| compound | symmetry | case | functional | remark | result | measured |
|---|---|---|---|---|---|---|
| Zr₃Si₃N₈ | C2, No. 5 | under an applied pressure of 12 GPa | GGA-PBEsol | - | volume 11 Å³ per atom | - |
| Zn₂SeTe | R3m, No. 160 | - | Stillinger-Weber (force field) | - | volume 26 Å³ per atom | - |
| C54 titanium disilicide | - | +1% biaxial strain parallel to (001) | GGA-PBE | - | longest distance from Si to its first shell of neighbours 2.826 Å; strain normal to the (001) plane -0.238 % | - |
| MnHgSSe | Cm, No. 8 | +3% biaxial strain parallel to (001) | DFT-LDA | - | largest spin moment on one atom 4.002 μB | - |
| Sn₃C₂Ge | P3m1, No. 156 | - | MACE-MPA-0 (machine-learned potential) | - | formation energy 0.6 eV per atom | - |
| GaAl2BN4 | Fmm2 | - | GGA-PBEsol | doubtful | hole mass (harmonic mean over directions) 0.561 m_e | - |
| Zn₄TeSe₃ | P4̄3m, No. 215 | - | PET-OMat-S (machine-learned potential) | - | volume 25 Å³ per atom | - |
| SrAl2ZrO6 | I-42m | - | DFT-LDA | - | formation energy -3.4 eV per atom | - |
| AlGaInAs₃ | P3m1, No. 156 | - | HSE | - | calculated band gap 0.5 eV | - |
| Ga7P6As | Imm2 | -2% uniaxial strain along [100] | GFN1-xTB (tight binding) | - | volume 22 Å³ per atom | - |
| ZrHf₄CN₄ | R3m, No. 160 | +1% biaxial strain parallel to (0001) | GGA-PBE | - | lattice constant a 3.266 Å; lattice constant c 39.26 Å; density 11.99 g/cm³; mean distance to the nearest neighbour 2.283 Å; shortest distance from N to its first shell of neighbours 2.260 Å; longest distance from N to its first shell of neighbours 2.330 Å | - |
| rock-salt CaTe | Fm-3m | - | GGA-PBE | - | hole mass (harmonic mean over directions) 0.326 m_e | - |
| SnCs₂BrI₅ | I4mm, No. 107 | +1.2% biaxial strain parallel to (001) | GGA-PBEsol | doubtful: the gap is so narrow that the bands may be crossed or inverted | calculated smallest direct gap 0.127 eV | SnCs2BrI5 (alloy, Fm-3m): optical gap = 1.38 eV (film, UV-vis-NIR absorption edge) |
| 2H-copper indium oxide | - | - | r²SCAN+rVV10 | - | volume 14 Å³ per atom | CuInO2 (R-3m): volume = 13.60 Å³/atom (diffraction) |
| CrTi₂B₂ | P4/mbm, No. 127 | - | GGA-PBE | without LO-TO splitting | highest zone-center phonon 717 cm⁻¹ | - |
| TiO2 | P42/nmc | at 4 GPa | GGA-PBEsol | doubtful | hole mass (harmonic mean over directions) 1.086 m_e | TiO2 (anatase, I41/amd) at ambient pressure: hole mass = 0.8 m_e |
| Nb₂HfPb₃O₉ | Cmmm, No. 65 | +2.4% biaxial strain parallel to (001) | r²SCAN | - | longest distance from Hf to its first shell of neighbours 2.115 Å; strain normal to the (001) plane -1.411 % | - |
| AlGaAs₂ | P3m1, No. 156 | - | GFN1-xTB (tight binding) | - | volume 23 Å³ per atom | - |
| CdLi₆Cl₈ | Fm3̄m, No. 225 | - | SevenNet-0 (machine-learned potential) | - | formation energy -1.7 eV per atom | - |
| GeSi₅N₈ | Pm, No. 6 | +2.25% [010]/[001] shear strain | GGA-PBEsol | - | electron effective mass 0.47 electron masses | - |
| TaLaO₂Se₂ | R3̄m, No. 166 | in the LaTaO₂S₂ lattice | GGA-PBEsol | doubtful: the gap is so narrow that the bands may be crossed or inverted | calculated smallest direct gap 0.475 eV | - |
| Cu₄S₂TeSe | P6̄m2, No. 187 | - | GGA-PBEsol | - | density of states within about 0.2 eV of the Fermi level 0.688 states/eV per atom | - |
| vacancy-ordered double perovskite cesium platinum iodide | - | +2.4% biaxial strain parallel to (001) | GLLB-SC | - | calculated band gap 1.1 eV | unstrained Cs2PtI6 (Fm-3m): optical gap = 1.3 eV (powder, UV-vis-NIR with integrating sphere) |
| VCrCl6 | - | sheet, +1.5% biaxial strain in its plane | GGA-PBE | - | magnetic moment 0.6 μB per atom | - |
| 6H-zinc selenide | - | initialized in the P63mc phase | SevenNet-0+D3(BJ) (machine-learned potential) | - | bulk modulus 65 GPa | ZnSe (cubic ZnS type, F-43m): bulk modulus = 60 GPa (mean cation polyhedral modulus, equals crystal's by symmetry) |
| PdFe2CoNi8 | P4/mmm | - | MACE-MPA-0 (machine-learned potential) | - | lowest optical phonon at the zone centre (negative if imaginary) 102.7 cm⁻¹ | - |
| CoRu₃ | Pmm2, No. 25 | - | PET-OMat-S (machine-learned potential) | - | formation energy 0.1 eV per atom | - |
| AlSc₂YN₄ | I4/mmm, No. 139 | - | r²SCAN | - | lattice constant a 4.600 Å; lattice constant c 8.810 Å; density 4.665 g/cm³; mean distance to the nearest neighbour 2.145 Å | - |
| Sn₇Ni₂Os | Fmm2, No. 42 | - | GGA-PBE | - | volume 21 Å³ per atom | - |
| manganese telluride (MnTe) | P6₃/mmc, No. 194 | +0.5% biaxial strain parallel to (112̄0) | GGA-PBEsol | - | mean Fermi velocity 3.270 10⁵ m/s; largest spin moment on one atom 3.767 μB; energy relative to the unstrained cell 0.160 meV/atom; mean in-plane stress, positive in tension 0.391 GPa | unstrained MnTe (NiAs type, P63/mmc): ordered moment = 5 μB (for Mn) |
| BP | Fmm2 | - | AM05 | - | density of states within about 0.2 eV of the Fermi level 0.033 states/eV per atom | - |
| GaTa₂ | P6₃/mmc, No. 194 | - | GGA-PBEsol | - | density of states within about 0.2 eV of the Fermi level 0.717 states/eV per atom | - |